Simulation summary

| compound | space group | system | measured | theory | remark | result |
|---|---|---|---|---|---|---|
| GaAl3P3Sb | Cm, No. 8 | - | - | HSE06 | - | E_form -0.50 eV atom⁻¹ |
| ordered BaSe0.8Te0.2 | Immm, No. 71 | - | - | PET-OMat-S+D3(BJ) (machine-learned potential) | - | shear modulus (VRH average) 20.70 GPa; Young's modulus E in the Hill approximation 52.21 GPa; Voigt-Reuss-Hill Poisson ratio ν_VRH 0.261; longitudinal sound speed in the polycrystalline material 3.573 km s⁻¹; speed of sound (shear waves, polycrystal) 2.031 km s⁻¹; elastic Debye temperature θ_D 201.0 K |
| cadmium dolomite (CdMgC2O6) | - | - | - | LDA | - | E_form -2.03 eV atom⁻¹ |
| scheelite-type LuVO4 | I41/a, No. 88 | at 20 GPa | LuVO4 (I41/amd) at ambient pressure: band gap 3.76 eV (optical absorption) | HSE06 | - | computed bandgap energy 4.40 eV |
| ordered Ta1.5Nb2.5Pt | Amm2, No. 38 | - | - | HISS | - | DOS within ~0.2 eV of E_F 0.785 states/eV per atom |
| Ga2AlBAs4 | P3m1, No. 156 | on the lattice of Ga2AlBP4 | - | PET-OMat-S (machine-learned potential) | - | lowest zone-center optical phonon frequency (negative if imaginary) 16.10 1/cm |
| VAlO2 | R-3m, No. 166 | - | - | rMS-RPBEl | doubtful: the cells may be in different spin or electronic states, so their differences needn't come from the stated change | DOS within ~0.2 eV of E_F 0.583 states/eV per atom; mean carrier speed at the Fermi energy 2.747 10⁵ m/s |
| Zn2Si | Immm | - | - | r2SCAN | - | volume per atom 15.0 Å³ per atom |
| Zr3C2N | I4/mmm, No. 139 | - | - | r2SCAN | - | basal-plane resistivity due to electron-phonon scattering at 300 K 15.68 μΩ cm; c-axis electron-phonon resistivity at 300 K 15.46 μΩ cm; electron-phonon coupling constant λ 0.422; electronic MFP λ_e (T = 300 K) 9.881 nm |
| Cd8Al | I4/mmm, No. 139 | - | - | r2SCAN | - | volume per atom 21.2 Å³ per atom |
| CdSiS3 | R-3, No. 148 | - | - | mBEEF | - | E_form -0.52 eV atom⁻¹ |
| CrTaAs2 | P-3m1, No. 164 | - | - | HSE06 | - | DOS within ~0.4 eV of E_F 0.364 states/eV per atom; maximum zone-centre vibrational frequency of the computational cell 259.0 1/cm; max. atomic spin moment m_s 3.511 μ_B |
| KHg2InSe4 | I222, No. 23 | - | - | WC | - | volume per atom 30.0 Å³ per atom |
| Ca5Se4Te | I4/m | - | - | PET-OMAD-S+D3(BJ) (machine-learned potential) | without LO-TO splitting | maximum zone-center phonon frequency (no LO-TO splitting) 256 1/cm |
| ordered In0.6Al0.4P | I-4m2, No. 119 | -1% biaxial strain in the (001) plane | - | r2SCAN | without LO-TO splitting | maximum zone-center phonon frequency (no LO-TO splitting) 438 1/cm |
| CaNiAlSi2 | I-4m2 | - | - | r2SCAN | without LO-TO splitting | maximum zone-center phonon frequency (no LO-TO splitting) 427 1/cm |
| Na4OBrI | I4mm | - | - | MACE-MPA-0 (machine-learned potential) | without LO-TO splitting | maximum zone-center phonon frequency (no LO-TO splitting) 360 1/cm |
| Sc3Zn2Al | P-3m1 | - | - | HSE06 | without LO-TO splitting | maximum zone-center phonon frequency (no LO-TO splitting) 317 1/cm |
| Hg2Te2Se3S | Cm, No. 8 | +1.5% biaxial strain in the (001) plane, other dimensions held | - | CAM-B3LYP+SOC | - | computed lowest direct band-gap energy E_dir 3.619 eV |
| ordered Sn0.25Ge0.375Si0.375 | R3m, No. 160 | - | - | r2SCAN | - | volume per atom 24.6 Å³ per atom |
| CaLaNi | I4mm | - | - | PBEsol | - | bulk modulus B_0 35 GPa |
| CsCuTe | P21/m, No. 11 | - | - | LDA | - | maximum zone-centre vibrational frequency of the computational cell 300.0 1/cm |
| AgCuSb | F-43m, No. 216 | - | - | LAK | - | computed bandgap energy 0.00 eV |
| Ta5V | P4/mmm, No. 123 | +3% uniaxial strain along [110], other dimensions held | - | HSE06 | - | computed bandgap energy 0.00 eV |
| Ca6PtAg | Amm2, No. 38 | +0.75% uniaxial strain along [010] | - | HSE06 | - | DOS within ~0.2 eV of E_F 0.603 states/eV per atom; E(ε) − E(0) 0.132 meV atom⁻¹; uniaxial stress (+ tensile, − compressive) 0.172 GPa |
| CsRbBi2S4 | C2 | +3.6% shear strain between [100] and [010] | - | PBEsol | - | E(ε) − E(0) 0.915 meV atom⁻¹; shear stress τ 0.234 GPa |
| K2ThSnSeS3 | Pm | - | - | PET-MAD-S 1.6+D3(BJ) (machine-learned potential) | - | volume per atom 28.3 Å³ per atom |
| V2MoMn | P4/mmm, No. 123 | - | - | r2SCAN | - | volume per atom 13.0 Å³ per atom |
| PbO2 | Pnma, No. 62 | - | - | PBEsol | - | DOS within ~0.4 eV of E_F 0.579 states/eV per atom |
| GaAlB2N4 | R3m, No. 160 | +1% biaxial strain in the (0001) plane | - | PBEsol on HSE06 bands + SOC | - | direction-averaged μ_e at 300 K 173.6 cm²/Vs; electron mobility (strain-plane average, 300 K) 148.5 cm²/Vs; electron mobility perpendicular to the strained plane at 300 K 223.7 cm²/Vs |
| NiS6F2 | C2/m, No. 12 | - | - | optB88-vdW | - | lowest zone-center optical phonon frequency (negative if imaginary) 60.39 1/cm |
| Gd2La2ON3 | Pm, No. 6 | - | - | PBEsol | without LO-TO splitting | maximum zone-center phonon frequency (no LO-TO splitting) 476 1/cm |